{"formula": "Mn13PbSeS13", "sg": "P1", "xc": "HSE", "mean atomic volume [Å³ per atom]": 18.5}
{"formula": "half-Heusler RuZrTe", "case": "(110)-oriented surface", "xc": "r2SCAN+rVV10", "E_surf [J m⁻²]": 1.65}
{"formula": "Ag2BaSiO4", "sg": "I222", "xc": "r²SCAN", "magnetic moment [Bohr magnetons per atom]": 0.00}
{"formula": "SnTiPbO6", "sg": "P-1", "xc": "r2SCAN+rVV10", "mass density [g cm⁻³]": 7.31, "energy above the convex hull of competing phases [meV atom⁻¹]": 23, "crystal binding energy relative to isolated atoms [eV per atom]": 5.27}
{"formula": "Hf11N12", "sg": "P-3m1", "xc": "GGA-PBEsol", "formation energy from the elements [eV per atom]": -1.78}
{"formula": "Bi4Pd30Y6H", "sg": "P-6m2", "case": "spin-restricted", "xc": "r²SCAN", "mass density [g cm⁻³]": 10.97, "crystal binding energy relative to isolated atoms [eV per atom]": 4.50, "density of states at the Fermi energy [per eV per atom]": 0.246}
{"formula": "Pd2Co2Ta3", "sg": "I4/mmm", "xc": "r²SCAN", "maximum atomic magnetic moment μ_max [μ_B]": 1.71, "saturation magnetisation μ_0M_s [T]": 0.00, "unsigned degree of spin polarisation at E_F [%]": 0.00, "energy by which FM order is favored over the best competing order [meV per magnetic atom]": -19}
{"formula": "Y2NaS3", "sg": "Immm", "case": "(105)-oriented surface", "xc": "r²SCAN", "E_surf [J m⁻²]": 0.71}
{"formula": "LiRbO", "sg": "Cmce", "xc": "r2SCAN+rVV10", "mean atomic volume [Å³ per atom]": 15.9, "measured": "LiRbO (Pnma): volume 17.11 Å³/atom (diffraction)"}
{"formula": "Co4SrBa7Sb4O24", "sg": "Amm2", "xc": "r2SCAN+U", "mean atomic volume [Å³ per atom]": 13.7}
{"formula": "V2In2O7", "sg": "Fd-3m", "xc": "HSE", "magnetic moment [Bohr magnetons per atom]": 0.18}
{"formula": "MgCrO4 (magnesium chromate(VI))", "sg": "P63mc", "xc": "HSE", "theoretical minimum direct band gap [eV]": 3.92}
{"formula": "perovskite GaYO3", "xc": "r²SCAN", "remark": "without LO-TO splitting", "highest-frequency Γ mode without LO–TO splitting [cm^-1]": 671}
{"formula": "Nb2Ga2Sr3BaO12", "sg": "P42/mcm", "xc": "r²SCAN", "mean atomic volume [Å³ per atom]": 12.5}
{"formula": "V5B6", "sg": "Cmmm", "case": "(131)-oriented surface", "xc": "r²SCAN", "work function φ [eV]": 4.66}
{"formula": "GaAsO4 (gallium(III) arsenate)", "sg": "C2221", "xc": "r2SCAN+rVV10", "m*_DOS,e [mₑ]": 0.44, "hole density-of-states effective mass [mₑ]": 5.11, "minimum CB to CB+1 separation ΔE_min around the CBM [eV]": 2.63, "minimum directional electron effective mass [mₑ]": 0.44, "heaviest principal electron mass [mₑ]": 0.46, "magnitude of the exchange splitting of the conduction band edge [eV]": 0.00}